Volume: theory against experiment

Ruddlesden–Popper Li2SrTa2O7 (I4/mmm): calculated: r2SCAN meta-GGA 11.8 Å³/atom; DFT (PBEsol) 11.79 Å³/atom; DFT-LDA 11.33 Å³/atom; HSE06 hybrid DFT 11.85 Å³/atom; DFT (PBE) 12.18 Å³/atom | lab: 11.83 Å³/atom (diffraction)
LiSr2ScB4O10 (P21/c): calculated: r2SCAN meta-GGA 11.12 Å³/atom | lab: 11.08 Å³/atom (diffraction)
LaCrO4(OH) (P21/c): calculated: r2SCAN meta-GGA 13.09 Å³/atom | lab: 13.08 Å³/atom (diffraction)
AuSe (P63/mmc): calculated: PBE+D4 20.81 Å³/atom; PBE+D3(BJ) 20.87 Å³/atom | lab: 19.81 Å³/atom (diffraction)
C40H60N2O6 (P-1): calculated: rVV10 7.916 Å³/atom | lab: 8.25 Å³/atom (120 K, diffraction)
KGaF4 (Pnma): calculated: r2SCAN meta-GGA 14.47 Å³/atom | lab: 14.56 Å³/atom (diffraction)
C5H3ClCuNS (P21/c): calculated: r2SCAN+rVV10 11.79 Å³/atom | lab: 12.50 Å³/atom (293 K, diffraction)
HBr phase III: calculated: r2SCAN+rVV10 21.49 Å³/atom; PET-MAD-S 1.6+D3(BJ) (machine-learned potential) 22.44 Å³/atom; HSE06+D3 25.04 Å³/atom; r2SCAN meta-GGA 23.8 Å³/atom; DFT-LDA 17.93 Å³/atom | lab: 23.36 Å³/atom (diffraction)
zinc-blende BN: calculated: r2SCAN meta-GGA 5.88 Å³/atom; HSE06+D3 5.74 Å³/atom; DFT-LDA 5.75 Å³/atom; non-SCC DFTB+LJ (tight binding) 6.652 Å³/atom; HSE06 hybrid DFT 5.81 Å³/atom | lab: 5.91 Å³/atom (diffraction)
PbB5O7F3 (Cmc21): calculated: r2SCAN meta-GGA 11.13 Å³/atom | lab: 11.08 Å³/atom (296 K, diffraction)
LiBa4Nb3O12 (P63mc): calculated: r2SCAN+rVV10 13.79 Å³/atom | lab: 13.91 Å³/atom (diffraction)
TiRe (Pm-3m): calculated: DFT (PBE) 15.15 Å³/atom; r2SCAN+SOC 14.98 Å³/atom; r2SCAN meta-GGA 14.95 Å³/atom; DFT-LDA 14.3 Å³/atom; DFT (PBEsol) 14.66 Å³/atom | lab: 14.95 Å³/atom (diffraction); 15.16 Å³/atom (diffraction)
C10H8O3 (P-1): calculated: r2SCAN+rVV10 8.93 Å³/atom | lab: 9.36 Å³/atom (100 K, diffraction)
stibiocolumbite (NbSbO4): calculated: PBE0 13.71 Å³/atom; r2SCAN meta-GGA 13.62 Å³/atom; HSE06 hybrid DFT 13.73 Å³/atom; DFT (PBEsol) 13.44 Å³/atom; DFT-LDA 12.98 Å³/atom | lab: 13.47 Å³/atom (diffraction)
trigonal Se: calculated: DFT (PBEsol) 24.04 Å³/atom; PBE0 33.05 Å³/atom; DFT-LDA 23.07 Å³/atom; r2SCAN0 30.85 Å³/atom; optB86b-vdW 25.22 Å³/atom | lab: 27.10 Å³/atom (diffraction)
AmI2 (P21/c): calculated: DFT (PBEsol) 37.04 Å³/atom; r2SCAN+rVV10 38.97 Å³/atom; r2SCAN meta-GGA 41.08 Å³/atom | lab: 41.68 Å³/atom (diffraction)